Within LDA, scandium orthoniobate (ScNbO4) in Cmmm (uniaxial [100] strain of -1.6%) is found to have a mean atomic volume of 11.4 A^3/atom.

Within r2SCAN, MgIn2HfO6 in R-3 is found to have a conduction-band effective mass of 0.35 m₀.

Within MACE-MPA-0 (machine-learned potential), GaHfB4 in Immm is found to have an isotropic shear modulus μ (Hill approximation) of 114.8 GPa, a VRH Young's modulus of 286.7 GPa, a ν (Hill average) of 0.249, a polycrystalline longitudinal sound velocity of 6.457 km/s, a S-wave velocity of the polycrystalline material of 3.733 km/s and a θD from the mean sound velocity of 576.6 K.

Within HSEsol, AlCr2YO6 in R3 (R3 chemical order, 12% hetero-pairs) (remark: not the ground state; doubtful: it includes the strain energy of another functional's geometry) is found to have a configurational energy relative to the ordered R3 structure containing 100% unlike pairs of -3.205 meV/atom.

Y2N in P6_3mc was studied in PBEsol, where its heat of formation equals -1.20 eV atom⁻¹.

Zn3MgS2Se2 in Cmm2 was studied in r2SCAN, where its conduction-band effective mass equals 0.18 m₀.

As measured, unstrained Na2Al2As3 (P21/c) has a volume of 22.70 Å³/atom (diffraction). Na2Al2As3 in P21/c (+1.2% biaxial strain in the (010) plane) was studied in PET-MAD-S 1.6 (machine-learned potential), where its mean atomic volume equals 23.2 A^3/atom.

C4H11NO2 in P2_1/c was studied in r²SCAN-L, where its conduction-band effective mass equals 1.16 m₀.

YLaBa8S10 in P4 was studied in PBEsol, where its DOS near EF (about ±0.4 eV) equals 0.253 states/eV per atom.

Ti2LaKO6 in Amm2 (space group Cm before optimization) was studied in PBEsol, where its mean atomic volume equals 11.8 A^3/atom.

CuSc2C2 in C2/m was studied in WC, where its calculated energy band gap equals 0.00 eV.

Within r²SCAN+rVV10, PbSr3H2 in Cmcm is found to have a mean atomic volume of 27.0 A^3/atom.

Within PBEsol, Zn3HgS4 in P3m1 (biaxial ε∥ = -1%, (0001) plane) is found to have a lowest ω_opt(Γ) (< 0 if imaginary) of 29.19 cm⁻¹.

Within r2SCAN, GaIn3Te3Se in Cm (uniaxial [010] strain of +0.75%) is found to have a DOS near EF (about ±0.2 eV) of 0.395 states/eV per atom, a total energy per atom referenced to zero strain of 0.186 meV/atom and a σ (uniaxial, tension positive) of 0.340 GPa.

Within PET-OMat-S (machine-learned potential), Sb4MnSe8 in R-3m is found to have a mean atomic volume of 26.5 A^3/atom.

AlGa4InP6 in Pmm2 was studied in HSE06, where its mean atomic volume equals 21.2 A^3/atom.

Ni2PtMn in P4/mmm was studied in PBEsol, where its DOS near EF (about ±0.2 eV) equals 1.074 states/eV per atom, its near-EF spin polarization equals 17.83 %, its isotropic shear modulus μ (Hill approximation) equals 103.4 GPa, its VRH Young's modulus equals 267.0 GPa, its second-order elastic constant C11 equals 300.5 GPa and its second-order elastic constant C12 equals 177.7 GPa.

Pt2PdMg4 in R-3m was studied in r2SCAN, where its DOS near EF (about ±0.2 eV) equals 0.303 states/eV per atom, its isotropic shear modulus μ (Hill approximation) equals 39.87 GPa, its VRH Young's modulus equals 105.1 GPa, its second-order elastic constant C11 equals 155.1 GPa, its second-order elastic constant C12 equals 76.83 GPa and its second-order elastic constant C13 equals 65.30 GPa.

As measured, CdSe (α (hexagonal), P63mc) has a formation enthalpy of -136 kJ/mol (298 K). cadmium(II) selenide (CdSe) in P6_3/mmc (input structure in space group C2/m) was studied in SCAN+rVV10, where its heat of formation equals -0.57 eV atom⁻¹.

NdCN2F in Cmcm was studied in SevenNet-0 (machine-learned potential), where its mean atomic volume equals 13.0 A^3/atom.

Within HSE03, Al5P4Sb in R3m (uniaxial [0001] strain of +1.5%) is found to have a calculated energy band gap of 0.33 eV.

La2In2Ge2O in I4/mmm was studied in SevenNet-0 (machine-learned potential), where its isotropic shear modulus μ (Hill approximation) equals 24.48 GPa, its VRH Young's modulus equals 63.52 GPa, its second-order elastic constant C11 equals 87.07 GPa, its second-order elastic constant C12 equals 22.56 GPa, its second-order elastic constant C13 equals 34.80 GPa and its second-order elastic constant C33 equals 122.7 GPa.

Within SevenNet-l3i5 (machine-learned potential), TaVNi2O6 in R3 is found to have a second-order elastic constant C44 of 61.30 GPa, a ν (Hill average) of 0.353, a polycrystalline longitudinal sound velocity of 6.142 km/s, a S-wave velocity of the polycrystalline material of 2.929 km/s and a θD from the mean sound velocity of 444.2 K.

Mn2AgAl3 in P4/mmm (-4.5% uniaxial strain along [001]) was studied in PBEsol+SOC, where its calculated energy band gap equals 0.00 eV.